We ran r2SCAN+rVV10 on WMo2ReS8 [Pmm2] (remark: doubtful: it includes the strain energy of another functional's geometry) and found that its formation enthalpy is -0.87 eV atom⁻¹.
We ran PBEsol on In4Ga4Se6TeS [Amm2] (remark: doubtful: it includes the strain energy of another functional's geometry) and found that its formation enthalpy is -0.43 eV atom⁻¹.
When GeBiSbTe4 [P2/m] is calculated with LDA (remark: doubtful: it includes the strain energy of another functional's geometry), the formation enthalpy is 0.00 eV atom⁻¹.
We ran PBEsol on SnSiO4 [P63] (remark: doubtful: it includes the strain energy of another functional's geometry) and found that its formation enthalpy is -2.03 eV atom⁻¹.
We ran PBEsol on GaSb [P4/mmm] and found that its formation enthalpy is 0.10 eV atom⁻¹. In experiments on GaSb (F-43m), the formation enthalpy is -41.9 kJ/mol.
When Ga6P5As [Pmm2] is calculated with PET-OMat-S (machine-learned potential), the formation enthalpy is -0.40 eV atom⁻¹.
We ran PBE on Tl6SeO6 [R-3] and found that its formation enthalpy is -0.64 eV atom⁻¹.
When NbNH [Pmn21] is calculated with TPSS (remark: doubtful: it includes the strain energy of another functional's geometry), the formation enthalpy is -0.48 eV atom⁻¹.
When TlSe-type TlInS2 is calculated with PET-OMAD-S (machine-learned potential), the formation enthalpy is -0.52 eV atom⁻¹.
When Sr2Ti2Bi2OF2 [I4/mmm] is calculated with BLYP, the formation enthalpy is -2.21 eV atom⁻¹.
We ran PET-OMAD-S (machine-learned potential) on KYCu10 [P6/mmm] and found that its formation enthalpy is 0.04 eV atom⁻¹.
When PtPdNi2Ge4 [Pm] is calculated with PBEsol, the formation enthalpy is -0.41 eV atom⁻¹.
When B2NP [R3m] is calculated with PET-MAD-S 1.6 (machine-learned potential), the formation enthalpy is -0.33 eV atom⁻¹.
When InAl2BP4 [P3m1] is calculated with PBEsol, the formation enthalpy is -0.17 eV atom⁻¹.
We ran PBEsol on Au5FBr4 [I4/mmm] and found that its formation enthalpy is 0.08 eV atom⁻¹.
When HfZrF8 [C222] is calculated with PET-MAD-S 1.6+D3(BJ) (machine-learned potential), the formation enthalpy is -4.01 eV atom⁻¹.